Calculated properties

With SevenNet-0 (machine-learned potential), we obtain for Ti<sub>5</sub>PbSi<sub>2</sub> (I4/mcm) a lowest Γ-point phonon frequency excluding acoustic modes (imaginary reported as negative) of 66.57 cm⁻¹. Calculations on ZrNbAg12Sb2 (I4/mmm) (on the lattice of ZrNbPd12Sb2) with vdW-DF-cx yield a density of states within about 0.4 eV of the Fermi energy of 0.621 states/eV per atom. Calculations on Fe<sub>9</sub>Al<sub>2</sub>Si (P-3m1) with MACE-MPA-0 (machine-learned potential) yield a cell volume per atom of 11.7 Å3/atom. With r²SCAN+rVV10, we obtain for BaSrTi2O6 (P4/mmm) (on the lattice of BaSrZr2O6) (remark: doubtful) a CBM effective mass of 0.72 m0. Calculations on Hf<sub>2</sub>Ir<sub>3</sub>Ni<sub>4</sub> (C2/m) with optPBE-vdW (remark: doubtful: it includes the strain energy of another functional's geometry) yield a formation enthalpy of -0.37 eV per atom. With PBEsol, we obtain for CaC<sub>4</sub>O<sub>4</sub> (I4<sub>1</sub>/amd) a CBM effective mass of 2.16 m0. With SevenNet-0+D3(BJ) (machine-learned potential), we obtain for CuAlSiO<sub>4</sub> (I-4) an elastic stiffness constant C<sub>11</sub> of 100.7 GPa, an elastic stiffness constant C<sub>12</sub> of 90.54 GPa, an elastic stiffness constant C<sub>13</sub> of 81.24 GPa, an elastic stiffness constant C<sub>33</sub> of 128.8 GPa and an elastic stiffness constant C<sub>44</sub> of 41.23 GPa. Calculations on HfCo<sub>2</sub>Sn (Fm-3m) (in the TiCo<sub>2</sub>Sn lattice) with PBEsol (remark: doubtful) yield a density of states within about 0.2 eV of the Fermi energy of 0.677 states/eV per atom. With PBEsol, we obtain for NaInS<sub>2</sub> (I-42d) a hole effective mass (harmonic mean over directions) of 0.634 m0. Calculations on LaAu4Pb3 (P4/mmm) with PET-OMAD-S (machine-learned potential) yield a lowest Γ-point phonon frequency excluding acoustic modes (imaginary reported as negative) of -34.67 cm⁻¹. With WC, we obtain for ZnAlSbSe (R3m) an elastic stiffness constant C<sub>33</sub> of 101.9 GPa, an elastic stiffness constant C<sub>44</sub> of 22.88 GPa, a Voigt-Reuss-Hill Poisson ratio ν<sub>VRH</sub> of 0.295, a longitudinal wave speed c<sub>L</sub> in a polycrystal of 4.397 km/s, a polycrystalline shear wave velocity of 2.370 km/s and a Θ<sub>D</sub> (elastic) of 264.1 K. With rev-vdW-DF2, we obtain for InAl<sub>3</sub>Te<sub>4</sub> (P6<sub>3</sub>mc) a formation enthalpy of -0.34 eV per atom. Calculations on TaRu (P4/mmm) (ε_[001] = +1.5%, uniaxial) with PET-OMat-S (machine-learned potential) yield a cell volume per atom of 16.1 Å3/atom. When unstrained TaRu (P4/mmm) is measured, the volume is 15.96 Å³/atom (diffraction). With MACE-MPA-0 (machine-learned potential), we obtain for Ru<sub>3</sub>NiGe<sub>4</sub> (Pm) a formation enthalpy of -0.27 eV per atom. With mBEEF, we obtain for Ta<sub>2</sub>Sn<sub>2</sub>S<sub>7</sub>Se (P3m1) ([11-20]–[1-100] shear strain: +4.5%) a density of states within about 0.4 eV of the Fermi energy of 0.297 states/eV per atom. With PET-OMat-S (machine-learned potential), we obtain for Nb<sub>2</sub>TaC<sub>2</sub> (C2/c) a K<sub>0</sub> of 228 GPa. With PBEsol, we obtain for MnRu<sub>2</sub>Al<sub>3</sub> (P4/mmm) (remark: without LO-TO splitting) a highest-frequency Γ mode without LO–TO splitting of 355 cm⁻¹. Calculations on TiSe (P-6m2) with PBEsol yield an elastic stiffness constant C<sub>13</sub> of 90.33 GPa, an elastic stiffness constant C<sub>33</sub> of 286.6 GPa, an elastic stiffness constant C<sub>44</sub> of 135.6 GPa, a Voigt-Reuss-Hill Poisson ratio ν<sub>VRH</sub> of 0.216, a longitudinal wave speed c<sub>L</sub> in a polycrystal of 6.270 km/s and a polycrystalline shear wave velocity of 3.772 km/s. Calculations on Mn<sub>2</sub>AlIn (P4/mmm) with WC yield a density of states within about 0.2 eV of the Fermi energy of 0.627 states/eV per atom, an avg. Fermi velocity v<sub>F</sub> of 4.203 10⁵ m/s, a spin polarisation near the Fermi level of -37.86 % and a largest local magnetic moment (spin contribution) of 2.814 μ_B. Calculations on BaCuSn2 (Cmcm) with r2SCAN yield a Θ<sub>D</sub> (elastic) of 234.5 K. Calculations on FeSi (P6/mmm) with MACE-MPA-0 (machine-learned potential) yield a formation enthalpy of -0.29 eV per atom. Experiment gives FeSi (P213) a formation enthalpy of -19 kcal/mol, or -0.412 eV/atom (298 K). Calculations on MoCo<sub>3</sub> (P-6m2) with HSE12s yield a net spin moment of 1.62 μB per atom. Calculations on Ru<sub>2</sub>Cu<sub>4</sub>Al<sub>5</sub>In<sub>3</sub> (C2) with r2SCAN yield a calculated band-gap energy of 0.00 eV. Calculations on Sc<sub>3</sub>AlTe<sub>6</sub> (R-3) with BLYP yield a calculated band-gap energy of 0.22 eV. With HSE06, we obtain for Ca<sub>2</sub>BiTaO<sub>6</sub> (Fm-3m) a formation enthalpy of -2.34 eV per atom. With PBEsol, we obtain for V<sub>4</sub>AlB<sub>5</sub> (Amm2) a cell volume per atom of 9.4 Å3/atom. Calculations on Ni<sub>5</sub>Cu (P-6m2) ((0001)-plane biaxial strain: +1.5%, cell clamped out of plane) with PBEsol yield a calculated band-gap energy of 0.00 eV. With LDA, we obtain for Ti<sub>4</sub>Ni<sub>4</sub>GeSi<sub>3</sub> (Pm) (ε_[100] = +0.5%, uniaxial) a density of states within about 0.4 eV of the Fermi energy of 0.535 states/eV per atom. Calculations on V<sub>4</sub>ZrS<sub>10</sub> (P-3m1) (in the Hf<sub>4</sub>ZrS<sub>10</sub> lattice) with rev-vdW-DF2 yield a density of states within about 0.4 eV of the Fermi energy of 0.780 states/eV per atom, a spin polarisation near the Fermi level of 85.12 % and a largest local magnetic moment (spin contribution) of 1.225 μ_B. Calculations on C<sub>6</sub>Al<sub>2</sub>Cl<sub>10</sub>N<sub>2</sub>S<sub>4</sub> (P-1) (at 0.5 GPa) with LDA yield a CBM effective mass of 1.70 m0. With r2SCAN, we obtain for W<sub>6</sub>Cu<sub>7</sub> (R-3m) (ε_[1-100] = +2%, uniaxial) a mean transverse strain ε<sub>trans</sub> of -0.716 %. With MACE-MPA-0 (machine-learned potential), we obtain for Ni<sub>2</sub>RuAl<sub>4</sub> (R3m) a lowest Γ-point phonon frequency excluding acoustic modes (imaginary reported as negative) of 55.54 cm⁻¹.